Calculated properties

* Zn2GaO5B (Pbam): an optimally tuned hybrid with spin-orbit coupling calculated band gap 5.30 eV
* Ca(SCN)2 (Pm): an optimally tuned hybrid calculated band gap 5.78 eV
* MoHg2O2F4 (P1): DD-r2SCANH with spin-orbit coupling calculated band gap 4.13 eV
* GaTl2KF6 (Fm-3m): DFT (r2SCAN) calculated band gap 5.05 eV
* B1 yttrium nitride: GW (G0W0 from r2SCAN) calculated band gap 1.12 eV [experimental value: band gap = 1.5 eV]
* Sn2GaBr5 (Pbcn): hybrid DFT (HSE06) calculated band gap 2.93 eV
* osmium oxide tetrafluoride (P2_12_12_1): hybrid DFT (HSE06) calculated band gap 2.51 eV
* Tl3RbBr4 (Pm-3m): an optimally tuned hybrid with spin-orbit coupling calculated band gap 3.47 eV
* ThLi2As2 (P-3m1): hybrid DFT (HSE06) calculated band gap 1.46 eV
* Pb2SrNa2Te4 (R-3m): hybrid DFT (HSE06) calculated band gap 2.10 eV
* ordered Cs0.5Rb0.5PdTe2 (R-3m): hybrid DFT (HSE06) calculated band gap 0.00 eV
* Nb2PN (P63/mmc): DFT (r2SCAN) calculated band gap 0.00 eV
* TaTh2YO8 (P2/c): hybrid DFT (HSE06) calculated band gap 5.01 eV
* AcI3 (Cmcm): r2SCAN+rVV10 calculated band gap 2.59 eV
* chalcopyrite magnesium silicon arsenide: hybrid DFT (HSE06) calculated band gap 1.78 eV [experimental value: band gap = 1.83 eV]
* YNiPO (P4/nmm): DFT (r2SCAN) calculated band gap 0.00 eV
* ordered K0.75Na0.25F (R-3m): hybrid DFT (HSE06) calculated band gap 8.13 eV
* anatase TiO2 (I41/amd): DFT (r2SCAN) calculated band gap 2.52 eV [experimental value: band gap = 3.2 eV (anatase)]
* PdK2S2 (Immm), start: r²SCAN: GW (G0W0 from r2SCAN) calculated band gap 2.53 eV
* CdLiBS3 (P-6): G0W0 with spin-orbit coupling calculated band gap 2.29 eV
* Rb2AgBiCl6 (Fm-3m): hybrid DFT (HSE06) calculated band gap 2.72 eV
* BaSrNp2N6 (I222): hybrid DFT (HSE06) calculated band gap 1.43 eV
* BiBr3 (Immm): hybrid DFT (HSE06) calculated band gap 2.10 eV
* cubic boron phosphide: hybrid DFT (HSE06) calculated band gap 1.95 eV [experimental value: band gap = 2.0 eV (298 K)]
* MoRb2Cs2O5 (C2): hybrid DFT (HSE06) calculated band gap 4.23 eV
* α-Si3N4 (P31c): hybrid DFT (HSE06) calculated band gap 6.14 eV [experimental value: optical gap = 5.6 eV (powder, diffuse reflectance edge)]
* KBr2Cl (P4/mmm): hybrid DFT (HSE06) calculated band gap 2.76 eV
* AlAuS2 (Ibam): hybrid DFT (HSE06) calculated band gap 2.10 eV
* cubic perovskite cesium tin bromide: hybrid DFT (HSE06) calculated band gap 0.70 eV
* MnK2P2 (Ibam): DFT (r2SCAN) calculated band gap 0.00 eV
* SnP2S6 (Fdd2): hybrid DFT (HSE06) calculated band gap 2.57 eV [experimental value: SnP2S6 (layered rhombohedral R3): band gap = 2.3 eV (single crystal, UV-Vis-NIR transmission)]
* CuAu-ordered InGaP2 (P-4m2): hybrid DFT (HSE06) calculated band gap 1.82 eV [experimental value: InGaP2 (phase not stated): band gap = 1.83 eV (p-type)]